{"formula": "ReFe3N", "sg": "Pm-3m, cubic", "xc": "PBEsol", "V/N [Å3/atom]": 10}
{"formula": "Ni2MnGa", "sg": "I4/mmm, tetragonal", "case": "uniaxial strain ∥ [100]: +3%", "xc": "PBEsol", "V/N [Å3/atom]": 12}
{"formula": "Na6SbBi", "sg": "P-6m2, hexagonal", "case": "uniaxial strain ∥ [1-100]: +0.5%", "xc": "PET-MAD-S 1.6 (machine-learned potential)", "V/N [Å3/atom]": 30}
{"formula": "Au2In3Sb", "sg": "R3m, rhombohedral", "xc": "PBEsol", "V/N [Å3/atom]": 24}
{"formula": "CoMo3", "sg": "R-3m", "xc": "PET-OMat-S (machine-learned potential)", "remark": "not the ground state", "V/N [Å3/atom]": 15}
{"formula": "wurtzite indium monoantimonide", "case": "under an applied pressure of 3 GPa", "experiment": "InSb (F-43m) at ambient pressure: volume 34.12 Å³/atom (diffraction)", "xc": "PBE+D3", "V/N [Å3/atom]": 33}
{"formula": "AuCuSnSb", "sg": "P3m1, trigonal", "xc": "r2SCAN", "V/N [Å3/atom]": 21}
{"formula": "Cs2PbSnBr6", "sg": "P4/mmm, tetragonal", "xc": "CHGNet 0.3.0 (machine-learned potential)", "V/N [Å3/atom]": 43}
{"formula": "Co3NiSi8", "sg": "C2/m, monoclinic", "case": "uniaxial strain ∥ [001]: -1.2%", "xc": "GFN1-xTB (tight binding)", "V/N [Å3/atom]": 14}
{"formula": "K2PdC2", "sg": "P-3m1, trigonal", "case": "biaxial ε∥ = -0.75%, (10-10) plane", "xc": "PET-OMAD-S (machine-learned potential)", "V/N [Å3/atom]": 23}
{"formula": "TaWSe2Te2", "sg": "P-6m2, hexagonal", "xc": "rev-vdW-DF2", "V/N [Å3/atom]": 24}
{"formula": "CoBC", "sg": "P-6m2", "xc": "MACE-MPA-0 (machine-learned potential)", "V/N [Å3/atom]": 7}